First-principles data

compound, symmetry, functional, Reuss-averaged bulk modulus at room temperature (PBEsol) [GPa], measured
MnCrSi₂, P2₁, "PBEsol, Reuss's bound at 300 K", 195.7, -
antifluorite Mg₂Si, -, "PBEsol, Reuss's bound at 300 K", 52.9, bulk modulus 55 GPa
coesite (SiO2), C2/c, "PBEsol, Reuss's bound at 300 K", 92.1, bulk modulus 94 GPa (polycrystal)
LaNi2P2, I4/mmm, "PBEsol, Reuss's bound at 300 K", 118.6, -